Simulation summary

When a two-dimensional (2D) nanosheet of At1 Ca1 F1 (space group P4/nmm) (number of layers: 3) is calculated with LDA, the theoretical band gap is 2.82 eV.

We ran HSE06+D3(BJ) on a two-dimensional (2D) nanosheet of Pd1 Ta1 Te5 (space group Cmcm) (number of layers: 2) and found that its theoretical band gap is 0.00 eV. Experiment gives bulk Pd1 Ta1 Te5 (layered orthorhombic, Cmcm) a band gap of 0 eV (metallic, no gap).